Computed values

Cr3Fe3N2 [P321], 1 + 1 superlattice / DFT (r2SCAN) / total magnetic moment per atom 1.9 μB per atom
ZnCN2 [R-3m] / DFT (LDA) / average volume per atom 10 Å^3/atom [expt.: ZnCN2 (I-42d): volume 13.16 Å³/atom (293 K, diffraction)]
trigonal Ni6PtPd [#164], m/n superlattice, m = 2, n = 2 / EAM (force field) / Voigt–Reuss–Hill shear modulus 58.16 GPa / VRH-averaged elastic modulus E 157.5 GPa / Hill-averaged Poisson ratio 0.354 / polycrystalline longitudinal sound velocity 4.719 km/s / transverse acoustic velocity vT in polycrystalline form 2.241 km/s / Debye temperature (elastic) 330.5 K
VMoWSi3C6 [P3m1], 2 + 2 superlattice / DFT (PBEsol) / average volume per atom 11 Å^3/atom
orthorhombic AgTi2Zr2 [#65], m/n superlattice, m = 1, n = 1 / HSEsol / D(E) averaged from about 0.4 eV below to about 0.4 eV above EF 0.778 states/eV per atom
LaCuSi [P63/mmc] / hybrid DFT (HSE06) / calculated E_gap 0.0 eV
tetragonal ZnAu2Ni [#123] / DFT (r2SCAN) / average volume per atom 15 Å^3/atom
BaAg2As2 [I4/mmm] / SCAN (remark: doubtful: it includes the strain energy of another functional's geometry) / heat of formation -0.6 eV per atom